{"formula": "PdNiGe", "sg": "P4/nmm", "case": "neutral Ge-on-Pd antisite, 24-atom cell", "xc": "r²SCAN", "DOS within ~0.4 eV of E_F [states/eV per atom]": 0.350}
{"formula": "monoclinic Ga2S3", "sg": "Cc, monoclinic", "xc": "HSE", "lattice constant a [Å]": 11.34, "b-axis lattice constant [Å]": 6.498, "cell parameter along the c axis [Å]": 7.075, "lattice angle β of the conventional cell [°]": 121.2, "experiment": "a = 11.121, b = 6.409, c = 7.012 Å (powder, synchrotron X-ray diffraction, on the paper's own axes)"}